DFT results

With DFT (PBEsol), we obtain for rhombohedral Al₂NP (space group R3m, rhombohedral) ((0001) biaxial strain, ε_∥ = +2.4%, ε_⊥ = 0) a lowest ω_opt(Γ) (< 0 if imaginary) of 150.2 cm^-1. With r2SCAN meta-GGA, we obtain for GaAl3N4 (space group Cm) (+1% biaxial strain in the (001) plane) an effective mass of electrons of 0.28 m_e. Calculations on monoclinic Zr₂PtNiSi₄ (space group Pm, monoclinic) with revPBE yield a D(E) averaged from about 0.2 eV below to about 0.2 eV above E_F of 0.291 states/eV per atom. Calculations on orthorhombic Ba₃HfTi₂O₉ (space group Pmm2, orthorhombic) ((001) biaxial strain, ε_∥ = +1.6%, ε_⊥ = 0) with LAK yield an effective mass of electrons of 0.98 m_e. Calculations on CoTi (space group Pm-3m) (on the lattice of CoFe) with DFT (PBEsol) (remark: without LO-TO splitting) yield a highest phonon wavenumber at q = 0 (without LO–TO splitting) of 298 cm^-1. Calculations on cubic Ta₃SiC₄ (space group P4̄3m, cubic) with DFT (PBE) yield a D(E) averaged from about 0.2 eV below to about 0.2 eV above E_F of 0.540 states/eV per atom. Calculations on Al2AsSb (space group R3m) (+3% uniaxial strain along [11-20]) with GLLB-SC yield a calculated energy gap of 0.89 eV. Calculations on tetragonal strontium lanthanum aluminate (SrLaAlO₄) (space group I4mm, tetragonal) with DFT (PBEsol) yield a lowest ω_opt(Γ) (< 0 if imaginary) of 119.1 cm^-1. With DFT (PBEsol), we obtain for monoclinic MoCrB₈ (space group C2/m, monoclinic) (-1.6% strain applied along the [010] axis) a calculated energy gap of 0.00 eV. Calculations on YNbO4 (space group P-4m2) (at 3 GPa) with DFT (PBE) yield a calculated energy gap of 1.66 eV. When YNbO4 (C2/c) at ambient pressure is measured, the band gap is 4.1 eV. With DFT (PBEsol), we obtain for hcp cobalt (space group P6₃/mmc, hexagonal) a volume of 10.3 A^3/atom. As measured, Co (P63/mmc) has a volume of 11.07 Å³/atom (diffraction). Calculations on orthorhombic Cu₆SnSi (space group Pmm2, orthorhombic) with r2SCAN meta-GGA (remark: doubtful: it includes the strain energy of another functional's geometry) yield a ΔE_f of 0.00 eV/atom. Calculations on rock-salt scandium nitride (biaxially strained by -1% in the (001) plane) with DFT (PBE) yield a lowest ω_opt(Γ) (< 0 if imaginary) of 264.8 cm^-1. Calculations on Bi5Sb3 (space group R3m) with r2SCAN+rVV10 yield a ΔE_f of 0.00 eV/atom. Calculations on monoclinic PtPd₂NiSi₄ (space group Pm, monoclinic) (+1% strain applied along the [100] axis) with DFT (PBEsol) yield a volume of 14.0 A^3/atom. With DFT-LDA, we obtain for orthorhombic YSc₂N₃ (space group Cmcm, orthorhombic) (-0.75% strain applied along the [010] axis) a calculated E_g (direct) of 0.412 eV.